trigonal ditantalum nitride in P-31m by DFT-r2SCAN -> pressure shift rate of the highest-frequency vibrational mode 3.8 cm-1/GPa, mode Grüneisen parameter γ of the highest optical phonon 1.84, lowest mode gamma of vibrations at 50 cm-1 or higher 1.2, incompressibility 301 GPa [experiment: Ta2N (phase not stated): bulk modulus 360 GPa]
beta-tungsten monoboride by DFT-r2SCAN -> pressure shift rate of the highest-frequency vibrational mode 3.4 cm-1/GPa, mode Grüneisen parameter γ of the highest optical phonon 1.84, lowest mode gamma of vibrations at 50 cm-1 or higher 1.69, incompressibility 359 GPa [experiment: WB (I41/amd): bulk modulus 381 GPa (powder, radial X-ray diffraction in a diamond anvil cell to 36 GPa)]
orthorhombic Al2NiSc in Cmcm by DFT-r2SCAN -> pressure shift rate of the highest-frequency vibrational mode 4.5 cm-1/GPa, mode Grüneisen parameter γ of the highest optical phonon 1.35, lowest mode gamma of vibrations at 50 cm-1 or higher 1.05, incompressibility 113 GPa
rhombohedral Cd4MgS5 in R3m by r2SCAN+rVV10 -> pressure shift rate of the highest-frequency vibrational mode 7.7 cm-1/GPa, mode Grüneisen parameter γ of the highest optical phonon 1.27, lowest mode gamma of vibrations at 50 cm-1 or higher -2.0, incompressibility 62 GPa
tetragonal silica in I-42d by DFT-r2SCAN -> pressure shift rate of the highest-frequency vibrational mode -14.4 cm-1/GPa, mode Grüneisen parameter γ of the highest optical phonon -0.29, lowest mode gamma of vibrations at 50 cm-1 or higher -0.29, incompressibility 23 GPa [experiment: SiO2 (amorphous): bulk modulus 38 GPa (293 K)]
cubic Co20Mn3B6 in Fm-3m by DFT-r2SCAN -> pressure shift rate of the highest-frequency vibrational mode 5.5 cm-1/GPa, mode Grüneisen parameter γ of the highest optical phonon 1.93, incompressibility 201 GPa
chalcopyrite lithium indium telluride in I-42d by r2SCAN+rVV10 -> pressure shift rate of the highest-frequency vibrational mode 26.3 cm-1/GPa, mode Grüneisen parameter γ of the highest optical phonon 2.21, lowest mode gamma of vibrations at 50 cm-1 or higher -0.5, incompressibility 28 GPa
monoclinic MgCu2SiTeSe3 in Cm by DFT-r2SCAN -> pressure shift rate of the highest-frequency vibrational mode 6.5 cm-1/GPa, mode Grüneisen parameter γ of the highest optical phonon 1.02, lowest mode gamma of vibrations at 50 cm-1 or higher -2.1, incompressibility 62 GPa
tetragonal Fe2LaP2 in I4/mmm by DFT-r2SCAN (remark: In frozen waves, with the same functional and other k-points, the mode nearest to the one at 173 cm⁻¹ lies at 202, so that frequency is doubtful) -> pressure shift rate of the highest-frequency vibrational mode 5.7 cm-1/GPa, mode Grüneisen parameter γ of the highest optical phonon 1.52, lowest mode gamma of vibrations at 50 cm-1 or higher 0.66, incompressibility 94 GPa
MgCu4In in F-43m by DFT-r2SCAN -> pressure shift rate of the highest-frequency vibrational mode 6.0 cm-1/GPa, mode Grüneisen parameter γ of the highest optical phonon 2.21, lowest mode gamma of vibrations at 50 cm-1 or higher 0.9, incompressibility 113 GPa
cubic Ir2In2O7 in Fd-3m by DFT-r2SCAN -> pressure shift rate of the highest-frequency vibrational mode 4.8 cm-1/GPa, mode Grüneisen parameter γ of the highest optical phonon 1.42, lowest mode gamma of vibrations at 50 cm-1 or higher -0.11, incompressibility 217 GPa
monoclinic Y2Ba2O5 in C2/m by DFT-r2SCAN -> pressure shift rate of the highest-frequency vibrational mode 6.1 cm-1/GPa, mode Grüneisen parameter γ of the highest optical phonon 1.26, lowest mode gamma of vibrations at 50 cm-1 or higher 0.45, incompressibility 106 GPa
cubic SnCa6O8 in Fm-3m by DFT-r2SCAN -> pressure shift rate of the highest-frequency vibrational mode 2.7 cm-1/GPa, mode Grüneisen parameter γ of the highest optical phonon 0.54, lowest mode gamma of vibrations at 50 cm-1 or higher 0.3, incompressibility 108 GPa
LaCu3Fe4O12 in Im-3 by r2SCAN+U -> pressure shift rate of the highest-frequency vibrational mode 4.2 cm-1/GPa, mode Grüneisen parameter γ of the highest optical phonon 1.46, lowest mode gamma of vibrations at 50 cm-1 or higher 0.5, incompressibility 206 GPa [experiment: bulk modulus 133 GPa (volume against hydrostatic pressure)]
PdSO4 in C2/c by DFT-r2SCAN -> pressure shift rate of the highest-frequency vibrational mode 0.6 cm-1/GPa, mode Grüneisen parameter γ of the highest optical phonon 0.01, lowest mode gamma of vibrations at 50 cm-1 or higher -1.6, incompressibility 18 GPa
Pd5B2 in C2/c by DFT-r2SCAN -> pressure shift rate of the highest-frequency vibrational mode 3.6 cm-1/GPa, mode Grüneisen parameter γ of the highest optical phonon 1.32, lowest mode gamma of vibrations at 50 cm-1 or higher 1.18, incompressibility 197 GPa
rhombohedral Ti3La4O12 in R-3 by DFT-r2SCAN -> pressure shift rate of the highest-frequency vibrational mode 5.7 cm-1/GPa, mode Grüneisen parameter γ of the highest optical phonon 1.23, lowest mode gamma of vibrations at 50 cm-1 or higher 0.05, incompressibility 163 GPa
monoclinic TiZr2Pb3O9 in Cm by DFT-r2SCAN -> pressure shift rate of the highest-frequency vibrational mode 7.8 cm-1/GPa, mode Grüneisen parameter γ of the highest optical phonon 1.27, lowest mode gamma of vibrations at 50 cm-1 or higher -2.01, incompressibility 119 GPa
rhombohedral La2OSeF2 in R-3m by DFT-r2SCAN -> pressure shift rate of the highest-frequency vibrational mode 2.3 cm-1/GPa, mode Grüneisen parameter γ of the highest optical phonon 0.45, lowest mode gamma of vibrations at 50 cm-1 or higher 0.11, incompressibility 97 GPa
zinc-blende ZnS in F-43m by DFT-r2SCAN -> pressure shift rate of the highest-frequency vibrational mode 6.2 cm-1/GPa, mode Grüneisen parameter γ of the highest optical phonon 1.78, lowest mode gamma of vibrations at 50 cm-1 or higher 1.78, incompressibility 79 GPa [experiment: bulk modulus 77.1 GPa]
rhombohedral Cr2Ba3S6 in R-3c by DFT-r2SCAN -> pressure shift rate of the highest-frequency vibrational mode 5.1 cm-1/GPa, mode Grüneisen parameter γ of the highest optical phonon 0.91, lowest mode gamma of vibrations at 50 cm-1 or higher 0.64, incompressibility 58 GPa
rhombohedral SnAu5 in R32 by DFT-r2SCAN -> pressure shift rate of the highest-frequency vibrational mode 3.3 cm-1/GPa, mode Grüneisen parameter γ of the highest optical phonon 3.20, lowest mode gamma of vibrations at 50 cm-1 or higher 3.2, incompressibility 129 GPa
Lu2WO6 in P2/c by DFT-r2SCAN -> pressure shift rate of the highest-frequency vibrational mode 3.6 cm-1/GPa, mode Grüneisen parameter γ of the highest optical phonon 0.76, lowest mode gamma of vibrations at 50 cm-1 or higher -0.3, incompressibility 178 GPa
orthorhombic copper(I) dicyanamide in Cmcm by r2SCAN+rVV10 -> pressure shift rate of the highest-frequency vibrational mode 4.2 cm-1/GPa, mode Grüneisen parameter γ of the highest optical phonon 0.03, lowest mode gamma of vibrations at 50 cm-1 or higher -0.65, incompressibility 19 GPa